Computed values

DFT (r2SCAN) predicts that SrSi (space group Pnma) (remark: doubtful) has an electron-phonon coupling constant λ of 0.137 and an electrons' mean free path at 300 K of 14.76 nm.
DFT (r2SCAN) gives L21 AuAgZn₂ (on the lattice of ScAgZn2) an electron-phonon coupling constant λ of 0.693 and an electrons' mean free path at 300 K of 8.780 nm.
DFT (PBEsol) gives Y3Ir2Cu (space group P4/mmm) (remark: doubtful) an electron-phonon coupling constant λ of 0.281.
DFT (r2SCAN) gives TiP₄ (space group C2/m) an electron-phonon coupling constant λ of 0.397 and an electrons' mean free path at 300 K of 7.030 nm.
DFT (PBEsol) predicts that orthorhombic OsB2 (space group Pmmn) (at 6 GPa) has an electron-phonon coupling constant λ of 0.456 and an electrons' mean free path at 300 K of 7.001 nm. In experiments on OsB2 (orthorhombic, Pmmn) at ambient pressure, the electron–phonon coupling constant is 0.41 (ceramic, by McMillan's formula, heat capacity and Tc).
DFT (PBEsol) gives HfZr₃C₄ (space group Pm3̄m) (on the lattice of HfNb3C4) an electron-phonon coupling constant λ of 0.138 and an electrons' mean free path at 300 K of 33.24 nm.
DFT (r2SCAN) predicts that HfRhSi₂ (space group Pmn2₁) (on the lattice of HfNiSi2) has an electron-phonon coupling constant λ of 0.621 and an electrons' mean free path at 300 K of 3.721 nm.
DFT (PBEsol) predicts that W₂NbCN₂ (space group Imm2) (on the lattice of Ta2NbCN2) has an electron-phonon coupling constant λ of 0.462 and an electrons' mean free path at 300 K of 5.372 nm.
DFT (r2SCAN) predicts that RuCu₂ (space group Cmcm) has an electron-phonon coupling constant λ of 0.331 and an electrons' mean free path at 300 K of 4.542 nm.
DFT (PBEsol) gives Sr₂ZnGe₃ (space group Cm) (remark: doubtful) an electron-phonon coupling constant λ of 0.291 and an electrons' mean free path at 300 K of 7.268 nm.
DFT (r2SCAN) gives Y₂PtZn (space group Amm2) an electron-phonon coupling constant λ of 0.467 and an electrons' mean free path at 300 K of 4.822 nm.
DFT (r2SCAN) predicts that MgSc2Al (space group Fm-3m) (on the lattice of MgY2Al) has an electron-phonon coupling constant λ of 0.233 and an electrons' mean free path at 300 K of 6.601 nm.